Calculated properties

sX-LDA gives SrCu2O2 [I41/amd] a computed E_gap of 3.4 eV. In experiments on SrCu2O2 (I41/amd), the band gap is 3.2 eV (p-type).
r2SCAN+D3(BJ) predicts that In4GaAsBi4 [Imm2] has a N(E) within ~0.2 eV of E_F of 0.054 states/eV per atom.
DFT (PBEsol) gives SrMnCuP2 [I-4m2] (remark: not the ground state; without LO-TO splitting) a highest Γ-point phonon frequency of 326 1/cm.
hybrid DFT (HSE06) predicts that Ag2GeS3 [Imm2] has a computed E_gap of 0.8 eV. In the lab, Ag2GeS3 (Cmc21) shows a band gap of 2.04 eV (powder, UV-vis diffuse reflectance).
DFT (r2SCAN) predicts that Li2ThSnSe4 [P2/m] (-2% biaxial strain in the (001) plane) has a mean atomic volume of 24 Å^3/atom.
r2SCAN+D3(BJ) predicts that NaAgF2 [P21/m] (-1% uniaxial strain along [100]) has a mean atomic volume of 13 Å^3/atom.
hybrid DFT (HSE06) gives tetragonal Li2HgPbO4 [I-42m] a heat of formation of -1.1 eV/atom.
HISS+SOC gives CaAu5 [F-43m] a N(E) within ~0.4 eV of E_F of 0.291 states/eV per atom.
optB88-vdW gives rhombohedral Nb3MoS8 [R3m] (+1.5% biaxial strain parallel to (0001)) a N(E) within ~0.4 eV of E_F of 0.698 states/eV per atom.
vdW-DF-C09 predicts that monoclinic Ca2Ti3O8 [C2/m] (under 15 GPa) has a mean atomic volume of 11 Å^3/atom.
r2SCAN+rVV10 gives monoclinic NaLi3Sr2Se4 [Cm] (remark: doubtful) a conduction-band effective mass of 0.63 m_0.
MACE-MPA-0 (machine-learned potential) gives YGa2Ge2 [P-3m1] (remark: without LO-TO splitting) a highest Γ-point phonon frequency of 183 1/cm.
PBEsol+D3(BJ) gives zinc-blende HgSe [F-43m] (-1.5% uniaxial strain along [111], other dimensions held) a strain-induced change in total energy of 1.787 meV per atom and a σ (uniaxial, tension positive) of -1.271 GPa.
r2SCAN0+SOC gives monoclinic Au2CdSiSeTe3 [Cm] (with the lattice vectors of Ag2CdSiSeTe3) a computed E_g^dir of 0.956 eV.
hybrid DFT (HSE06) predicts that monoclinic In5Cl2Br3 [C2/m] has a computed E_gap of 1.8 eV.
rMS-RPBEl gives Mg2CdZnO4 [P-4m2] (+2% biaxial strain in the (001) plane) a strain-induced change in total energy of 2.396 meV per atom and a mean in-plane normal stress in the tension-positive convention of 1.268 GPa.
DFT (PBEsol) gives hexagonal K2HfH6 [P-62m] (+1.5% biaxial strain parallel to (0001)) a lowest optical phonon frequency at Γ (imaginary shown as negative) of 79.66 1/cm, an average high-frequency dielectric constant of 3.813, a zero-frequency electronic refractive index (directional average) of 1.953 and a linear birefringence (e-ray index minus o-ray index) of 0.181.
hybrid DFT (HSE06) gives zinc-blende cobalt mononitride ([110] axis strained uniaxially by -3%) a mean atomic volume of 9 Å^3/atom.
DFT (PBEsol) gives triclinic KB3S5 [P1] (uniaxially strained by +2.4% along [010], zero transverse strain) (remark: without LO-TO splitting) a highest Γ-point phonon frequency of 954 1/cm.
hybrid DFT (HSE06) gives tetragonal Sr3Ga2S6 [I4/mmm] a lowest optical phonon frequency at Γ (imaginary shown as negative) of 35.56 1/cm.
PET-OMAD-S (machine-learned potential) gives rhombohedral CdMg2S2Se [R3m] (remark: without LO-TO splitting) a highest Γ-point phonon frequency of 330 1/cm.
rVV10 gives trigonal Ge3SSeTe4 [P3m1] (with the lattice vectors of Hf3SSeTe4) (remark: without LO-TO splitting) a highest Γ-point phonon frequency of 258 1/cm.
DFT (r2SCAN) gives InCrO2 [R-3m] (+1.5% biaxial strain in the (11-20) plane) a mean atomic volume of 13 Å^3/atom.
DFT (PBEsol) predicts that GaIn3As4 [P-3m1] (+1.5% shear strain between [1-100] and [0001]) has a strain-induced change in total energy of 0.582 meV per atom and a shearing stress (τ) of 0.540 GPa.